Computed values

* Co5NiCu2 (space group P2/m): DFT-LDA density of states N(E) averaged over approximately E_F ± 0.4 eV 1.116 states/eV per atom, spin polarisation of the electronic states near the Fermi level -53.84 %, maximum spin magnetic moment on a single atom 1.593 Bohr magnetons
* C54 TiSi2 (space group Fddd), (100) surface, 6.0 Å film: r2SCAN meta-GGA theoretical band-gap energy 0.00 eV; vs experiment: bulk TiSi2 (Fddd): band gap 0 eV (a metal, no gap)
* CuAl2-type Zr2Ni, (101)-oriented surface, 10.2 Å thick film: PET-OMAD-S (machine-learned potential) specific surface energy 1.82 J/m2
* TiNbO4 (space group I-4m2): HSEsol net magnetic moment μ 0.12 Bohr magnetons per atom
* chalcopyrite ZnGeP2 (space group I-42d), neutral P vacancy, 32-atom cell: DFT (PBE) (remark: doubtful: the moment doesn't fit the electron count, so bands are partly filled on this k-mesh) total magnetization of the cell 0.562 Bohr magnetons, maximum spin magnetic moment on a single atom 0.039 Bohr magnetons
* Sb3GaSe2Te4 (space group Cm), sheet, 1 layer: DFT (PBEsol) (remark: doubtful) electron affinity 4.55 eV
* Cs2SnBr3Cl3 (space group Fmm2): DFT (PBEsol) ρ 4.075 g/cm^3, average nearest-neighbor distance 2.793 Å, lattice parameter along the a axis 10.49 Å, length of lattice vector b 10.69 Å, c-axis length 10.63 Å, mean Cl NN distance 2.461 Å
* 211 MAX phase Zr2AlC, neutral point defect Va_Al, 32-atom simulation cell, with respect to the elemental phases: r2SCAN meta-GGA formation energy E_f 2.54 eV
* antifluorite Li2Se, (111)-oriented surface, 17.4 Å thick film: DFT (PBE) electron affinity 1.42 eV
* YGaO3 (space group C2/m), (001)-oriented surface, 18.1 Å thick film: DFT (PBE) electron affinity 4.91 eV
* W2MoGeSi5 (space group Cm): r2SCAN+SOC density of states N(E) averaged over approximately E_F ± 0.4 eV 0.112 states/eV per atom
* Hf2TiN3 (space group C2/m): WC V/N 10.9 A^3/atom
* ZnSn3O4 (space group I4mm), sheet, layer count 3: r2SCAN+D3(BJ) average nearest-neighbor distance 2.073 Å, z_max − z_min of the atomic positions 11.60 Å, average layer-to-layer distance 4.640 Å
* LiZnSb (space group P6_3mc), (11-20)-oriented surface, 4.3 Å thick film: DFT (PBE) IP 4.16 eV
* Zn3Tl3AlGa2O12 (space group Cm): MACE-MPA-0+D3(BJ) (machine-learned potential) bulk modulus K 148 GPa
* ZrTi2N3 (space group Immm), (010)-oriented surface, 8.8 Å thick film: DFT (PBE) work function φ 2.60 eV
* In2Ga2N2AsP (space group Pm): PBE+D4 theoretical ε(lowest unoccupied) − ε(highest occupied) 0.000 eV
* Cs2SnCl6 (space group Fm-3m), neutral Sn vacancy, 36-atom cell, from the pure elements: DFT (PBEsol) (remark: doubtful: it includes the strain energy of another functional's geometry) formation energy E_f 8.04 eV
* Fe2Pt2NiPd (space group P1): DFT (PBE) net magnetic moment μ 1.27 Bohr magnetons per atom
* cubic K2SiF6 (space group Fm-3m), (110)-oriented surface, 8.6 Å thick film: PET-OMat-S (machine-learned potential) specific surface energy 0.19 J/m2
* TaNbC2 (space group R-3m), (10-10)-oriented surface, 5.5 Å thick film: revPBE density of states N(E) averaged over approximately E_F ± 0.2 eV 0.358 states/eV per atom
* Ga4NP3 (space group P-4m2), neutral point defect P_i, cell size N_atoms = 32: r2SCAN meta-GGA theoretical width of the largest electronic gap close to E_F 0.522 eV, theoretical ε(lowest unoccupied) − ε(highest occupied) 0.522 eV
* HfPtS2Se2 (space group Pm), sheet, 2 layers: r2SCAN+D3(BJ) theoretical band-gap energy 0.54 eV
* Ru3RhCo2Al6 (space group P2/m), (100)-oriented surface, 18.6 Å thick film: r2SCAN meta-GGA density of states N(E) averaged over approximately E_F ± 0.2 eV 0.549 states/eV per atom